Calculated properties

- monoclinic Mg6InGa5 (C2/m), neutral interstitial Ga (Ga_i), 24 atoms/cell: DFT (r2SCAN) maximum displacement of a host atom from its unrelaxed position 1.248 angstrom
- hexagonal Hf4InC2Sb (11-20) surface (P-6m2), film thickness 8.3 Å: DFT (LDA) (remark: doubtful) electronic density of states near the Fermi level (within about 0.2 eV) 0.533 states/eV per atom
- tetragonal HfGeO4 (P4/nbm): DFT (PBEsol) (remark: doubtful) hole effective mass (harmonic mean over directions) 3.186 m_e
- monoclinic SrZn2Sn2 (100) surface (P21/m), film thickness 4.7 Å: rev-vdW-DF2 (remark: doubtful: it includes the strain energy of another functional's geometry) γ_surf 0.64 J/m²
- tetragonal PtZn8 (I4/mmm): vdW-DF3-opt2 (remark: doubtful: it includes the strain energy of another functional's geometry) heat of formation -0.13 eV/atom
- tetragonal FeCu2Ga3 (P4/mmm): DFT (PBEsol) cell volume per atom 12.6 Å^3/atom
- 3R-WS2 (R3m), free-standing 2D crystal, number of layers: 3: TASK (remark: doubtful) ionisation energy 5.30 eV; vs measured: WS2 (R3m): ionisation energy = 5.74 eV (film, 1 layer)
- Rb2CdGe (Cmcm): hybrid DFT (HSE06) calculated widest gap in the density of states around E_F 0.546 eV, calculated highest occupied to lowest unoccupied eigenvalue gap 0.546 eV